DFT results

Measurements on unstrained RuO2 (P42/mnm) find a volume of 10.46 Å³/atom (diffraction).
Q: What does GFN1-xTB (tight binding) give for monoclinic RuO2 (ruthenium(IV) oxide) [C2/m, #12] (biaxial ε∥ = +0.5%, (001) plane)?
A: The mean atomic volume is 11.2 Å^3/atom.

Experiment gives C8H6Br4 (P-1) a volume of 14.70 Å³/atom (100 K, diffraction).
Task: estimate the SevenNet-0+D3(BJ) (machine-learned potential) result for triclinic C8H6Br4 [P-1, #2].
Answer: mean atomic volume 14.3 Å^3/atom

Q: What does optB88-vdW give for tetragonal Cu5AgSe [P4/mmm, #123] (remark: doubtful: it includes the strain energy of another functional's geometry)?
A: The E_form is 0.08 eV atom⁻¹.

Q: What does SevenNet-0 (machine-learned potential) give for cubic Sc3InO [Pm-3m, #221]?
A: The bulk elastic modulus is 96 GPa.

Q: What does PET-OMat-S (machine-learned potential) give for orthorhombic InGa3AsP3 [Amm2, #38]?
A: The bulk elastic modulus is 65 GPa.

Task: estimate the r2SCAN meta-GGA result for cubic NbCo2Si [Fm-3m, #225].
Answer: mean atomic volume 12.5 Å^3/atom

Task: estimate the AM05 result for TaW2Pb [Ama2].
Answer: computed energy gap 0.00 eV

Task: estimate the v2-sregTM result for TlMgSbBr6 [P312].
Answer: computed energy gap 2.81 eV

Q: What does HSE03 give for cubic Ta3Sn [Pm-3n, #223]?
A: The density of states within about 0.2 eV of the Fermi energy is 0.870 states/eV per atom.

Q: What does DFT (PBEsol) give for cubic AgPdSn [F-43m, #216] (at the lattice parameters of AgAuSn)?
A: The bulk elastic modulus is 67 GPa.

Q: What does HSE06+D3 give for O [Cmme]?
A: The mean atomic volume is 12.7 Å^3/atom.

Q: What does DFT (PBEsol) give for rhombohedral VPbO2 [R-3m, #166] (spin arrangement: tetrahedral)?
A: The computed energy gap is 0.00 eV.

Task: estimate the DFT (PBEsol) result for orthorhombic Ba4NiTaO8 [Cmmm, #65].
Answer: net magnetization 0.07 Bohr magnetons per atom

Q: What does DFT (PBEsol) give for tetragonal Au4In3Sb [I4/mmm, #139]?
A: The mean atomic volume is 22.4 Å^3/atom.

Measurements on SnSe (Fm-3m) find a volume of 27.27 Å³/atom (diffraction).
Q: What does DFT-LDA give for hexagonal SnSe (tin monoselenide) [P63/mmc, #194]?
A: The mean atomic volume is 25.6 Å^3/atom.

Task: estimate the DFT-LDA result for YLuAl2O6 [P-3m1] (remark: doubtful: it includes the strain energy of another functional's geometry).
Answer: E_form -3.60 eV atom⁻¹

Task: estimate the HISS result for tetragonal VCr7 [I4/mmm, #139] (pressure: 6 GPa).
Answer: computed energy gap 0.00 eV

Task: estimate the optB88-vdW result for trigonal Cu2HfP2 [P-3m1, #164].
Answer: mean atomic volume 15.5 Å^3/atom

Q: What does MS0 give for monoclinic Hf2ZrWNi2Si6 [Cm, #8] (remark: doubtful: it includes the strain energy of another functional's geometry)?
A: The E_form is -0.26 eV atom⁻¹.

Q: What does r2SCAN meta-GGA give for tetragonal SrIr2P2 [I4/mmm, #139] (uniaxial strain ∥ [110]: +3%)?
A: The density of states within about 0.2 eV of the Fermi energy is 0.400 states/eV per atom, the strain energy per atom is 13.48 meV/atom and the uniaxial stress σ (positive in tension) is 7.322 GPa.

Q: What does r2SCAN meta-GGA give for tetragonal Nb3Ni4 [I4/mmm, #139] (at the lattice parameters of Nb3Pt4)?
A: The average nearest-neighbor distance is 2.700 Å and the Ni-site bond distance averaged over the first neighbor shell is 2.889 Å.

In the lab, unstrained USi3 (Pm-3m) shows a band gap of 0 eV (a metal, no gap).
Task: estimate the DFT-LDA result for cubic USi3 (uranium trisilicide) [Pm-3m, #221] (biaxial ε∥ = +1.5%, (001) plane).
Answer: computed energy gap 0.00 eV

Task: estimate the PET-OMat-S (machine-learned potential) result for TaMnAl2 [P4/mmm] (on the lattice of VMnAl2).
Answer: elastic stiffness constant C44 138.5 GPa, Hill-averaged Poisson ratio 0.314, longitudinal acoustic velocity (polycrystalline average) 5.595 km s⁻¹, polycrystalline transverse sound velocity 2.913 km s⁻¹ and Debye temperature from elastic constants 404.5 K

Q: What does SevenNet-l3i5 (machine-learned potential) give for tetragonal Cr4IrCoSi2 [P-4m2, #115]?
A: The elastic stiffness constant C44 is 130.1 GPa, the Hill-averaged Poisson ratio is 0.370, the longitudinal acoustic velocity (polycrystalline average) is 6.333 km s⁻¹, the polycrystalline transverse sound velocity is 2.878 km s⁻¹ and the Debye temperature from elastic constants is 422.8 K.

Task: estimate the BEEF-vdW result for rhombohedral CsNaInBi [R3m, #160].
Answer: mean atomic volume 45.2 Å^3/atom

Task: estimate the DFT (PBEsol) result for Mn2Au4Ag3 [C2/m].
Answer: density of states within about 0.2 eV of the Fermi energy 0.323 states/eV per atom, spin polarisation near the Fermi level -12.22 % and max. atomic spin moment ms 4.031 μ_B

Q: What does DFT (PBEsol) give for orthorhombic BaAu2VSe4 [I222, #23] (non-spin-polarized)?
A: The mean atomic volume is 25.9 Å^3/atom.

Q: What does r2SCAN-L give for monoclinic Y6ScGaN8 [P2/m, #10]?
A: The harmonic mean of the directional hole effective masses is 0.431 m₀ and the median energy of optical excitations is 4.439 eV.

Q: What does DFT (PBEsol) give for SrAuBi [P4/nmm]?
A: The density of states within about 0.2 eV of the Fermi energy is 0.235 states/eV per atom and the total energy with respect to the P-6m2 structure is 45.96 meV/atom.

Q: What does rev-vdW-DF2 give for monoclinic TiMoReS6 [Cm, #8]?
A: The E_form is -1.04 eV atom⁻¹.

Q: What does r2SCAN+D3(BJ) give for monoclinic AgNCO [P21/m, #11] (pressure: 1.5 GPa) (remark: doubtful)?
A: The harmonic mean of the directional hole effective masses is 1.557 m₀.

Task: estimate the HSE06 hybrid DFT result for In5AlP5Sb [Pmm2] (-2% uniaxial strain along [100]).
Answer: computed Eg^dir 0.922 eV